Simulation summary

Calculations on half-Heusler PtMgSb with GGA-PBE yield a volume of 21.3 Å³/atom.
With GGA-PBE, we obtain for InBN2 (space group P-4m2) (ε = +1.5% along [110], all other strain components zero) (remark: without LO-TO splitting) a highest zone-center phonon of 853 cm-1.
With LDA, we obtain for Cu2AuTi (space group P4/mmm) (ε_biax = -3% in the (001) plane) a density of states within about 0.2 eV of the Fermi level of 0.946 states/eV per atom and a largest spin moment on one atom of 0.000 μB.
Calculations on PbB2SnO6 (space group R-3) with GGA-PBE yield a hole mass (harmonic mean over directions) of 1.931 m_e.
Calculations on Ti3WHfC5 (space group R3m) (ε_biax = -1% in the (0001) plane) with PET-OMat-S (machine-learned potential) yield an energy relative to the unstrained cell of 3.733 meV/atom and a mean in-plane stress, positive in tension of -5.582 GPa.
Calculations on Ni3PtSi4 (space group Pm) (P = 7.5 GPa) with GGA-PBE yield a volume of 12.5 Å³/atom.
Calculations on YGa2Al3N6 (space group Cm) with HSE06@PBE yield a calculated band gap of 3.70 eV.
Calculations on delta′-NbN (space group P6_3/mmc) (+2% uniaxial strain parallel to [0001]) with PET-OMAD-S (machine-learned potential) (remark: without LO-TO splitting) yield a highest zone-center phonon of 641 cm-1.
With PET-OMAD-S (machine-learned potential), we obtain for cubic ZrO2 (space group Fm-3m) (P = 4 GPa) (remark: without LO-TO splitting) a highest zone-center phonon of 575 cm-1. As measured, ZrO2 (monoclinic, P21/c) at ambient pressure has a highest zone-centre phonon of 757 cm⁻¹ (highest Raman-active mode, Raman spectroscopy).
Calculations on BiScO3 (space group R3m) (at 2.5 GPa) with PET-OMat-S (machine-learned potential) yield a volume of 14.7 Å³/atom. Experimentally, BiScO3 (C2) at ambient pressure has a volume of 13.73 Å³/atom (diffraction).
Calculations on Zr2S3Se (space group P-3m1) with HSE06@PBE yield a calculated smallest direct gap of 2.093 eV.
With MACE-MPA-0 (machine-learned potential), we obtain for Al8EuBa (space group Cmmm) a formation energy of -0.25 eV/atom.
With AM05, we obtain for Hf2Si2PI (space group P4mm) (remark: doubtful: it includes the strain energy of another functional's geometry) a formation energy of -0.70 eV/atom.
Calculations on 4H-SiC (space group P6_3mc) (+1% uniaxial strain parallel to [0001]) with r²SCAN yield a volume of 10.4 Å³/atom. Experimentally, unstrained SiC (R3m) has a volume of 10.35 Å³/atom (diffraction).
With GLLB-SC, we obtain for TlCl (space group Cmcm) (ε_biax = +1% in the (100) plane) a hole mass (harmonic mean over directions) of 0.543 m_e. When unstrained TlCl (Pm-3m) is measured, the hole mass is 0.98 m_e (along perpendicular to [100], polaron mass, X point, perpendicular to 100, cyclotron resonance).
Calculations on Al2SeS (space group R3m) with LDA yield a hole mass (harmonic mean over directions) of 0.473 m_e.